Calculated properties

At the DFT-HSE06 level, Sr6Ca6SnSi5 (space group P-6) (+1.5% biaxial strain in the (0001) plane) shows a calculated minimum direct band gap of 0.314 eV.

According to MACE-MPA-0 (machine-learned potential), BaMgCu5P2 (space group P4/mmm) has a GH of 29.16 GPa, a VRH-averaged elastic modulus E of 76.51 GPa, a single-crystal elastic constant C11 of 128.4 GPa, a single-crystal elastic constant C12 of 18.63 GPa, a single-crystal elastic constant C13 of 58.70 GPa and a single-crystal elastic constant C33 of 82.17 GPa.

According to DFT-r2SCAN, CsPbI3 (space group Cmcm) (on the lattice of TlPbI3) (remark: doubtful) has a harmonic mean of the directional hole effective masses of 0.486 mₑ.

According to DFT-PBEsol, CaAg6Si2 (space group P4/mmm) has a cell volume per atom of 18 Å3/atom.

At the PBEsol+DMFT level, Ca2CoRh3 (space group R-3m) shows a largest screened d-shell local moment in the paramagnetic phase of 1.032 μ_B, a largest unscreened (instantaneous) d-shell local moment of 1.648 μ_B and a m*/m_band of 2.073.

At the DFT-PBEsol level, TaPd (space group P4/nmm) (-2% uniaxial strain along [100]) shows a DOS near EF (about ±0.2 eV) of 0.568 states/eV per atom, an avg. Fermi velocity vF of 4.367 10⁵ m/s, a strain-induced change in total energy of 2.440 meV/atom and a uniaxial stress (+ tensile, − compressive) of -2.175 GPa.

At the BEEF-vdW level, MnFe3PdNi5 (space group Pmm2) shows a DOS near EF (about ±0.2 eV) of 0.782 states/eV per atom, a spin polarization P close to the Fermi level of -58.98 % and a largest local magnetic moment (spin contribution) of 3.442 μ_B.

At the DFT-r2SCAN level, NiPO4 (space group I4_1/a) (at 6 GPa) shows a crystal density of 4.157 g/cm³, a mean NN distance of 1.596 Å and a mean distance d_avg of the 4 nearest atoms from the Ni site of 1.857 Å.

At the GLLB-SC level, RuAsSe (space group P21) (+3% biaxial strain in the (001) plane, other dimensions held) shows a calculated minimum direct band gap of 1.435 eV.

According to rev-vdW-DF2, H4GeNCl3 (space group R3) (remark: doubtful: it relaxed to a cell whose proportions differ from the given one's by over 8%) has a cell volume per atom of 17 Å3/atom.

At the DFT-r2SCAN level, RbMgAs (space group P4/nmm) (on the lattice of RbMgSb) shows a conduction-band effective mass of 0.15 mₑ.

According to EAM (force field), TiFe2Al (space group P4/mmm) has a lowest zone-center optical phonon frequency (negative if imaginary) of 170.8 cm⁻¹.

According to DFT-r2SCAN, Cu2MnGeS4 (space group I-42m) (-1% biaxial strain in the (001) plane) has a lattice strain perpendicular to the (001) planes of 1.293 %.

At the r2SCAN+D3(BJ) level, NbWZr2S8 (space group P3m1) shows a DOS near EF (about ±0.4 eV) of 0.324 states/eV per atom.

According to DFT-HSE06, NiTiO3 (space group Pnma) has a net spin moment of 0.4 μB per atom. When NiTiO3 (R-3) is measured, the saturation moment per atom is 0.446 μB (in a saturating field, 1.5 K, pulsed-field magnetisation).

At the DFT-r2SCAN level, Ca2Li5Al2 (space group P4/mmm) (remark: doubtful) shows a cell length c of 8.246 Å.